VMoS3Se in #156; PBE+D3(BJ); magnetic moment 0.14 μB/atom
HfTi2Mo3N6 in P3m1, -1.6% biaxial strain in the (0001) plane; PBEsol; volume 9.8 Å³/atom
TiNi austenite; PBE; formation energy -0.36 eV/atom [measured: formation enthalpy -15.9 kcal/mol, or -0.345 eV/atom (CsCl type, 298 K)]
CuAu-type In0.5Ga0.5As; PET-OMAD-S (machine-learned potential); volume 25.4 Å³/atom
Co2Rb3O4 in #63; PBE+U; volume 18.6 Å³/atom
Hg3CuS4 in #25; PBE; density of states within about 0.2 eV of the Fermi level 0.401 states/eV per atom
BO2N, nanosheet, uniaxial strain of -1% in the sheet plane, transverse to the shortest primitive vector; PBEsol; lattice constant a 2.334 Å; lattice constant b 2.722 Å; mean distance to the nearest neighbour 1.434 Å; height between the outermost atoms 2.623 Å; shortest distance from O to its first shell of neighbours 1.371 Å; longest distance from O to its first shell of neighbours 1.497 Å
ordered Sn1.5Ge0.5SiN4 in #6, under uniaxial strain of -1% in the [001] direction; HSE06@PBE; calculated band gap 2.34 eV
Al3PAs2 in P3m1, -1.2% biaxial strain in the (0001) plane; PBEsol; lowest optical phonon at the zone centre (negative if imaginary) 63.44 cm⁻¹; mean electronic relative permittivity 9.062
ordered Ge0.5Si4.5C2 in #8, +1% isotropic strain within the (100) plane; PET-MAD-S 1.6 (machine-learned potential); energy relative to the unstrained cell 2.488 meV/atom; mean in-plane stress, positive in tension 2.732 GPa
wurtzite LiCl, +1.5% shear deformation between [0001] and [11-20]; HSE06@PBE; calculated smallest direct gap 7.290 eV [measured: unstrained LiCl (rock-salt, Fm-3m): band gap 9.5 eV (approximate)]
BiSbO4 in #14, -4.5% isotropic strain within the (001) plane; PBE+D3(BJ); electron effective mass 0.43 m_e
rock-salt AgCl in #225, +0.5% isotropic strain within the (001) plane; GFN1-xTB (tight binding); calculated band gap 1.85 eV [measured: unstrained AgCl (Fm-3m): band gap 3.2 eV (indirect)]
ordered Na0.5Li0.5MoO2 in #12; PBEsol; lattice constant a 11.11 Å; lattice constant b 2.812 Å; lattice constant c 5.070 Å; density 6.047 g/cm³; mean distance to the nearest neighbour 2.090 Å; β of the conventional cell 97.60 °
Pb2CaSb2 in #164; PBEsol (remark: without LO-TO splitting); highest zone-center phonon 119 cm-1
ScGa2AlO6 in R-3, R-3 order with 100% unlike pairs; PBE; formation energy -2.49 eV/atom
Al3GaIn2P6 in #8, under uniaxial strain of +1% in the [010] direction; PW91; calculated band gap 1.47 eV
MgRuP2 in R3m; PET-OMat-S (machine-learned potential) (remark: without LO-TO splitting); highest zone-center phonon 402 cm-1
wurtzite MgTe; PET-OMAD-S (machine-learned potential); volume 33.3 Å³/atom [measured: volume 33.00 Å³/atom (diffraction)]
Ga3YO6 in #146; PBE; volume 11.1 Å³/atom
ordered Cd0.5Hg0.5BeS2 in #156; PBEsol (remark: doubtful); mean electronic relative permittivity 6.842
SnCdO2 in #99; PBEsol+D3; calculated smallest direct gap 1.101 eV
ordered Hf0.25Zr0.75Se2 in #115; LDA; volume 22.6 Å³/atom
Cd4SbB3O10 in #8, -3% (010) biaxial strain, out-of-plane dimension fixed; rev-vdW-DF2; calculated band gap 1.75 eV
Ga2InPAs2 in #156; PBE; elastic constant C44 31.83 GPa; Poisson's ratio (Hill average) 0.249; Vickers hardness (empirical estimate) 5.351 GPa; longitudinal speed of sound in a polycrystal 4.659 km/s; transverse speed of sound in a polycrystal 2.693 km/s; elastic Debye temperature 305.9 K
Sn5Si6 in #15, at 8 GPa; PBEsol; volume 19.3 Å³/atom
NbVN2 in Cm; MACE-MPA-0 (machine-learned potential); volume 10.0 Å³/atom
cubic V3Si; PBE; volume 13.1 Å³/atom [measured: volume 13.24 Å³/atom (diffraction)]
MgZnO2 in Ima2, +1.5% uniaxial strain along [010]; rigid-ion Morse (force field); energy relative to the unstrained cell 0.671 meV/atom; uniaxial stress, positive in tension 1.192 GPa
La2BeSb2Te in #187, at 1.5 GPa; r²SCAN+SOC; electron effective mass 0.55 m_e
Ga2ScN3 in P63mc, +2.4% uniaxial strain along [11-20]; HSE06; calculated smallest direct gap 3.089 eV
Y4PN3 in #221; optB88-vdW; formation energy -1.82 eV/atom